DFT results

cubic nickel oxide; r²SCAN+U; shear modulus: 108 GPa; Young's modulus: 277 GPa; vs experiment: shear modulus 84 GPa (298 K, fully dense), Young's modulus 231.9 GPa (single crystal, 298 K)